{"compound": "AsMnNa", "space_group": "P4/nmm", "method": "r²SCAN", "G [GPa]": 28, "Young's modulus E [GPa]": 69}
{"compound": "Li7NbO6", "space_group": "R3", "method": "r²SCAN", "G [GPa]": 62, "Young's modulus E [GPa]": 156}
{"compound": "Bi16Te23", "space_group": "C2/m", "method": "GGA-PBEsol", "G [GPa]": 4, "Young's modulus E [GPa]": 12}
{"compound": "orthorhombic CaO3Sn", "method": "r2SCAN+rVV10", "G [GPa]": 90, "Young's modulus E [GPa]": 229, "expt.": "shear modulus 88 GPa (powder, ultrasonic interferometry)"}
{"compound": "As6Be3Ge2Si", "space_group": "Fdd2", "method": "r²SCAN", "G [GPa]": 60, "Young's modulus E [GPa]": 144}
{"compound": "Ac2S7Si2", "space_group": "P-1", "method": "r²SCAN", "G [GPa]": 23, "Young's modulus E [GPa]": 59}
{"compound": "Pt2CuB2", "space_group": "P-3m1", "method": "r²SCAN", "G [GPa]": 46, "Young's modulus E [GPa]": 125}
{"compound": "Co5(TeO6)(TeO3)2", "space_group": "P3", "method": "r2SCAN+U+rVV10", "G [GPa]": 33, "Young's modulus E [GPa]": 84}